Calculated properties

Within optB88-vdW, ordered PbS0.25Te0.75 in Pm, #6 is found to have a volume of 35.0 Å3/atom. Sn3GeO4 in P21 was studied in rev-vdW-DF2, where its a-axis lattice constant equals 3.863 Å, its cell length b equals 11.78 Å, its c-axis lattice parameter equals 6.410 Å, its mass per unit volume equals 5.609 g/cm^3, its average nearest-neighbor distance equals 2.049 Å and its β (conventional cell) equals 90.23 °. Within LAK, Cu4Ni in C2/m, #12 (+1.5% equibiaxial strain in (001)) is found to have a theoretical VBM–CBM gap of 0.00 eV. Measurements on unstrained Cu0.8Ni0.2 (alloy) find a band gap of 0 eV (metallic, no gap). Within GFN1-xTB (tight binding), ordered Sn0.5Ge0.5 in P63mc, #186 is found to have a volume of 28.3 Å3/atom. Within PET-OMat-S+D3(BJ) (machine-learned potential), LiSbSe2 in I41/amd, #141 is found to have a ΔH_f of -0.67 eV per atom. NaCl-type SrTe (uniaxially strained by +1.2% along [001]) was studied in HSE06, where its theoretical direct gap E_g,dir equals 3.012 eV. In the lab, unstrained SrTe (Fm-3m) shows a smallest direct gap of 3.6 eV (optical spectroscopy). ordered Hf0.5Zr0.5O2 in P21/m, #11 was studied in PBEsol, where its mass per unit volume equals 4.451 g/cm^3, its average nearest-neighbor distance equals 1.983 Å, its a-axis lattice constant equals 6.457 Å, its cell length b equals 3.992 Å, its c-axis lattice parameter equals 9.661 Å and its β (conventional cell) equals 90.01 °. TaSi4C5 in R3m was studied in PET-OMAD-S (machine-learned potential), where its lowest zone-center optical phonon frequency (negative if imaginary) equals 68.80 cm-1. Within PBEsol, SnSi5C3Ge3 in P3m1, #156 is found to have a volume of 16.4 Å3/atom. Within PBEsol, antiperovskite ZnCNi3 is found to have a density of electronic states g(E) within roughly 0.2 eV on either side of the Fermi level of 0.836 states/eV per atom. ZrHf3C2N2 in I4/mmm, #139 was studied in PBEsol, where its volume equals 11.9 Å3/atom. Within PBEsol, PtLi2H4 in I4/mmm, #139 is found to have a bulk modulus of 36 GPa. Within PBEsol, ordered Ge0.5Si0.5O2 in Cmmm, #65 (strained +1.12% in shear between [001] and [100]) is found to have an energy relative to the unstrained structure of 0.716 meV/atom and a τ of 2.367 GPa. Within PBE, a nanosheet of ZrS2 is found to have a ΔH_f of -1.55 eV per atom. GeSi2C2 in R3m, #160 (at 1.5 GPa) was studied in LDA, where its volume equals 11.9 Å3/atom. NbInCs4Br12 in R-3m, #166 was studied in PET-MAD-S 1.6 (machine-learned potential) (remark: without LO-TO splitting), where its highest optical phonon frequency at Γ equals 256 cm-1.